rhombohedral FeLaO3 in R-3c, no. 167, at 2 GPa by DFT (PBE) -> computed smallest direct gap 0.769 eV
SiO2 in C2 by DFT (PBE) -> volume 17.5 Å³ per atom; vs experiment: SiO2 (P3221): volume = 12.56 Å³/atom (diffraction)
Ga4Se3S in P3m1, no. 156 by PBE+D3 -> volume 24.4 Å³ per atom
GaAlCu2O4 in P-3m1, no. 164 by MACE-MPA-0 (machine-learned potential) -> elastic constant C44 35.17 GPa
Ru3W in P63/mmc, no. 194 by PW91 -> density of states within about 0.2 eV of the Fermi level 1.021 states/eV per atom
LuMn4Al8 in I4/mmm, at 8 GPa by DFT (PBEsol) -> lattice constant a 8.537 Å, lattice constant c 4.805 Å, density 5.790 g/cm³, mean distance to the nearest neighbour 2.513 Å, shortest distance from Al to its first shell of neighbours 2.466 Å, longest distance from Al to its first shell of neighbours 3.073 Å
SiGeO4 in I41md, no. 109, uniaxial strain ε = -2% along [001] by r2SCAN meta-GGA -> energy relative to the unstrained cell 6.248 meV/atom, uniaxial stress, positive in tension -11.87 GPa
Ru4Ni3 in I4/mmm, no. 139 by MACE-MPA-0 (machine-learned potential) -> bulk modulus 244 GPa
NbWS3Te in P3m1, no. 156, (0001) biaxial strain, ε = +2.4% by PBE+D3(BJ) -> density of states within about 0.2 eV of the Fermi level 0.805 states/eV per atom, energy relative to the unstrained cell 3.720 meV/atom, mean in-plane stress, positive in tension 1.391 GPa
Ge3Si5 in P3m1, no. 156 by DFT (PBE) -> volume 21.5 Å³ per atom
In2AlPAs2 in I-4m2, on the lattice of In2GaPAs2 by DFT (PBE) -> mean distance to the nearest neighbour 2.549 Å, mean distance from the Al site to its 4 nearest neighbours 2.510 Å
Zn2ScSe3F in P-6m2, no. 187 by DFT (PBE) -> volume 17.9 Å³ per atom
L12 Cu3Au in Pm-3m, on the lattice of Co3Au by DFT (PBEsol) -> density of states within about 0.2 eV of the Fermi level 0.272 states/eV per atom, mean Fermi velocity 8.639 10⁵ m/s, shear modulus (Hill average) 71.66 GPa, Young's modulus (Hill average) 194.7 GPa, elastic constant C11 283.2 GPa, elastic constant C12 201.9 GPa; vs experiment: unstrained Cu3Au (Pm-3m): C11 = 190.7 GPa (single crystal); unstrained Cu3Au (fcc, Fm-3m): Young's modulus = 114.74 GPa (polycrystal); unstrained Cu3Au (fcc, Pm-3m): C12 = 138.3 GPa (single crystal, ordered)
hawleyite (CdS) by HSE06 hybrid DFT -> computed band gap 1.73 eV; vs experiment: band gap = 2.4 eV (sphalerite)
SiGe in R-3m, -1% biaxial strain in the (0001) plane by DFT (PBEsol) -> volume 21.1 Å³ per atom
fluorite-type CoSi2, at 2 GPa by GFN1-xTB (tight binding) -> volume 13.5 Å³ per atom; vs experiment: CoSi2 (Fm-3m) at ambient pressure: volume = 12.87 Å³/atom (diffraction)
TaSiC2 in P63mc, P3m1 order with 50% unlike pairs by DFT (PBEsol) -> energy relative to the P3m1 order with 25% unlike pairs 81.78 meV/atom
TiZrO4 in P-4m2, no. 115 by DFT (PBE) -> formation energy -3.11 eV per atom; vs experiment: TiZrO4 (Pbcn): formation enthalpy = -2024.1 kJ/mol (298 K)
ScGe2SbTe5 in P3m1, -2% biaxial strain in the (0001) plane by HSE06 hybrid DFT -> computed band gap 0.65 eV
CaGa2P2 in P63/mmc by DFT (PBE) -> volume 21.4 Å³ per atom
ZrAg3B2 in P6/mmm by PET-OMat-S (machine-learned potential) -> lowest optical phonon at the zone centre (negative if imaginary) 59.22 cm⁻¹
Sn3SiO8 in C2/m, no. 12, (001) biaxial strain, ε = +0.5% by r2SCAN meta-GGA -> longest distance from Sn to its first shell of neighbours 2.105 Å, strain normal to the (001) plane -0.565 %
LiGaVS4 in Imma by DFT (PBE) (remark: doubtful: it includes the strain energy of another functional's geometry) -> formation energy -0.87 eV per atom
Sn2S3Se in P3m1, no. 156, (0001) biaxial strain, ε = +1.5% by PBE+D3(BJ) -> lattice constant a 3.768 Å, lattice constant c 23.17 Å, density 4.809 g/cm³, mean distance to the nearest neighbour 2.630 Å, shortest distance from Se to its first shell of neighbours 2.706 Å, longest distance from Se to its first shell of neighbours 2.709 Å
Ga4InN5 in R3m, no. 160 by DFT-LDA (remark: without LO-TO splitting) -> highest zone-center phonon 736 cm⁻¹
AlCuCo2 in P-6m2, no. 187 by DFT (PBE) -> density of states within about 0.2 eV of the Fermi level 1.169 states/eV per atom, mean Fermi velocity 2.031 10⁵ m/s, spin polarisation near the Fermi level -54.18 %, largest spin moment on one atom 1.155 μB, Drude plasma energy (mean over directions) 4.551 eV, Drude plasma energy (in the basal plane) 4.555 eV
NbOS, isolated sheet, both in-plane lattice constants changed by +2.4% by DFT (PBE) (remark: doubtful) -> work function 6.05 eV
BiK3O3 in P213, no. 198, (111) biaxial strain, ε = -2.25% by DFT (PBEsol) -> volume 20.2 Å³ per atom
Al2YSc2N5 in R-3m, no. 166 by DFT-LDA (remark: doubtful: the gap is so narrow that the bands may be inverted) -> electron effective mass 0.28 electron masses
NiCo4Fe in P3m1, no. 156, (0001) biaxial strain, ε = +1% by optB88-vdW -> computed band gap 0.00 eV
Ti4CrFe2Cu in R3m by DFT (PBEsol) (remark: doubtful: it includes the strain energy of another functional's geometry) -> formation energy -0.22 eV per atom
Pb8S2Se3Te3 in Pmm2, no. 25, uniaxial strain ε = +2% along [001] by DFT (PBE) -> longest distance from Te to its first shell of neighbours 3.642 Å, mean transverse strain -0.280 %